When SnGeSi4O12 (#5) is calculated with MACE-MPA-0+D3(BJ) (machine-learned potential), the volume is 13.5 Å³ per atom.
We ran SevenNet-l3i5 (machine-learned potential) on Ge3Si11 (#44) (at 1.5 GPa) and found that its volume is 20.7 Å³ per atom.
When ZrMoS4 (P-6m2) is calculated with rev-vdW-DF2, the volume is 20.1 Å³ per atom.
When chalcopyrite CuGaSe2 (#122) (at 3 GPa) is calculated with PBE, the volume is 21.6 Å³ per atom. Measurements on CuGaSe2 (I-42d) at ambient pressure find a volume of 21.76 Å³/atom (293 K, diffraction).
When ordered Hf0.5Zr0.5C (#166) is calculated with LDA, the volume is 12.2 Å³ per atom.
When thallium nickel lead telluride (Tl2NiPbTe4) (#121) is calculated with PET-OMat-S (machine-learned potential), the volume is 31.3 Å³ per atom.
We ran MACE-MPA-0 (machine-learned potential) on ordered Sn0.5Si0.5O2 (#173) ((0001) plane strained biaxially by -2%) and found that its volume is 19.1 Å³ per atom.
We ran PBEsol on huntite-type LaSc3B4O12 (uniaxial strain ∥ [1-100]: -1%) and found that its volume is 11.0 Å³ per atom. Experimentally, unstrained LaSc3B4O12 (Cc) has a volume of 11.10 Å³/atom (diffraction).
We ran PBEsol on indium silver oxide (InAgO) (#67) (at 9 GPa) and found that its volume is 15.8 Å³ per atom.
When glaserite K1.5Na0.5SO4 ((10-10) plane strained biaxially by +1.2%) is calculated with optB88-vdW, the volume is 14.7 Å³ per atom. When unstrained K1.5Na0.5SO4 (P-3m1) is measured, the volume is 14.59 Å³/atom (diffraction).
We ran PBE+D3(BJ) on ordered W0.5Mo0.5Se0.75Te1.25 (#6) and found that its volume is 22.7 Å³ per atom.
When MgGeO3 ilmenite (at 3 GPa) is calculated with PBEsol, the volume is 9.6 Å³ per atom. When MgGeO3 (R-3) at ambient pressure is measured, the volume is 9.67 Å³/atom (diffraction).